First-principles data

Formula & Space group & System & Functional & Remark & Highest zone-center phonon [cm⁻¹] & lab value \\
\hline
SrCoCO2 & P4/mmm, tetragonal & - & PET-OMat-S (machine-learned potential) & without LO-TO splitting & 437 & - \\
ordered AlP0.25As0.75 & Amm2, orthorhombic & [001], [010] shear strain component = +5.4% & DFT-PBEsol & without LO-TO splitting & 410 & - \\
Na2ReSe4 & P-62m & - & MACE-MPA-0 (machine-learned potential) & doubtful: it relaxed to a cell whose proportions differ from the given one's by over 8%; without LO-TO splitting & 213 & - \\
WMoS2Te2 & P-6m2 & +2.25% shear strain between [11-20] and [0001] & PBE+D3(BJ) & without LO-TO splitting & 404 & - \\
ordered W0.5Mo0.5Te2 & P-6m2, hexagonal & - & rev-vdW-DF2 & without LO-TO splitting & 279 & - \\
MoTa2 & P-3m1 & on the lattice of NbTa2 & DFT-PBEsol & without LO-TO splitting & 183 & - \\
Ruddlesden-Popper Sr2TiO4 & I4/mmm & - & DFT-PBEsol & without LO-TO splitting & 557 & highest zone-centre phonon = 578 cm⁻¹ (powder, Raman) \\
ordered Ta0.5Nb0.5WS4 & P-6m2, hexagonal & - & GFN1-xTB (tight binding) & without LO-TO splitting & 438 & - \\
ordered Sc0.5In0.5N & P4/mmm, tetragonal & - & DFT (LDA) & without LO-TO splitting & 527 & - \\
CaCu2P2 & I4/mmm, tetragonal & - & DFT-r2SCAN & without LO-TO splitting & 374 & - \\
ordered Cd0.5Zn0.5S0.5Se0.5 & P3m1, trigonal & - & PET-OMat-S+D3(BJ) (machine-learned potential) & without LO-TO splitting & 297 & - \\
niobium pentoxide (Nb2O5) & Pmmn, orthorhombic & uniaxially strained by -1% along [001] & DFT-PBEsol & without LO-TO splitting & 965 & unstrained Nb2O5 (H, P2/m): highest zone-centre phonon = 995 cm⁻¹ (298 K) \\